GaAl3P4 (Amm2) by DFT-PBEsol (remark: doubtful) => mean electron mass 0.37 electron masses
NbOBrI2 (C2/m, no. 12) by rev-vdW-DF2 => mean electron mass 2.26 electron masses
wurtzite ZnTe (P63mc), -3% biaxial strain in the (11-20) plane by AM05 => mean electron mass 0.19 electron masses [observed: unstrained ZnTe (F-43m): electron mass 0.13 m_e]
Rb2ZnSnTe4 (I-42m, no. 121), uniaxial strain ∥ [001]: -1.5% by sX-LDA => mean electron mass 0.34 electron masses
AlGaN2 (P3m1), +2.4% uniaxial strain along [11-20], other dimensions held by DFT-r2SCAN => mean electron mass 0.24 electron masses
CrFCl2 (Immm, no. 71), (001) biaxial strain, ε = -1% by SCAN (remark: doubtful) => mean electron mass 1.26 electron masses
CaZrO3 (Cmcm, no. 63) by DFT-PBEsol => mean electron mass 0.64 electron masses
PbMn2F6 (P-31m, no. 162), in the PbCo2F6 lattice by DFT-r2SCAN => mean electron mass 0.62 electron masses
AlGaTe3 (Pmm2, no. 25) by DFT-r2SCAN => mean electron mass 0.25 electron masses
C10H8N2 (P21/c) by rVV10 => mean electron mass 4.77 electron masses
CsCuF6 (R-3), +1.5% biaxial strain in the (10-10) plane, other dimensions held by r2SCAN+SOC => mean electron mass 4.04 electron masses
gamma-nitrogen (N), pressure: 1 GPa by HSE06+D3 => mean electron mass 1.06 electron masses
Ba2ZnS3 (Pnma, no. 62), +1.6% biaxial strain in (001), no Poisson relaxation by DFT-r2SCAN => mean electron mass 0.59 electron masses
GeNH6F (R3m, no. 160) by r2SCAN+D3(BJ) => mean electron mass 0.59 electron masses
Ca2HfGeO6 (I4/m, no. 87) by DFT-PBEsol => mean electron mass 0.54 electron masses
Y6WO12 (R-3, no. 148), uniaxial strain ∥ [0001]: -1% by DFT-PBEsol (remark: doubtful) => mean electron mass 5.40 electron masses
beta-SnSe, (001) biaxial strain, ε = -1.5% by rVV10 (remark: doubtful) => mean electron mass 0.10 electron masses
CuZn2P2O8 (P-1, no. 2) by DFT-r2SCAN (remark: doubtful) => mean electron mass 4.97 electron masses
Bi2SeO6 (Ccce) by DFT-r2SCAN => mean electron mass 0.48 electron masses
cubic SrSnO3 (Pm-3m, no. 221), (111) biaxial strain, ε = -1.5% by AM05 => mean electron mass 0.21 electron masses
monoclinic CBr4 (C2/c), at 6 GPa by r2SCAN+D3(BJ) => mean electron mass 1.55 electron masses
CaAu2GeS2Se2 (P2_12_12, no. 18) by DFT-PBEsol => mean electron mass 0.64 electron masses
MgHgZn4Te6 (P3m1, no. 156) by DFT-PBEsol => mean electron mass 0.07 electron masses
BaP2O4H4 (Ccce), +1% uniaxial strain along [001] by HSE06+D3(BJ) => mean electron mass 0.71 electron masses
zinc-blende BeS (F-43m, no. 216), (001) biaxial strain, ε = +2% by LDA (VWN) => mean electron mass 0.37 electron masses
MgSc2SiSe6 (R-3, no. 148) by vdW-DF-cx (remark: doubtful) => mean electron mass 0.20 electron masses
BeZn2Se2Te (P3m1, no. 156) by PBEsol+SOC => mean electron mass 0.12 electron masses
In3Al5PAs7 (Pm, no. 6) by DFT-r2SCAN => mean electron mass 0.13 electron masses
C6H18B3Cl6N3Pb3 (R3c, no. 161) by r2SCAN+D3(BJ) => mean electron mass 1.10 electron masses
Sr2Zr3O8 (C2/m, no. 12), pressure: 8 GPa by DFT-PBEsol => mean electron mass 1.15 electron masses
C10H6O6 (C2/c, no. 15), pressure: 4.5 GPa by r2SCAN+rVV10 => mean electron mass 2.06 electron masses
InGa3SbAs3 (P1) by DFT-r2SCAN (remark: doubtful: the gap is so narrow that the bands may be inverted) => mean electron mass 0.03 electron masses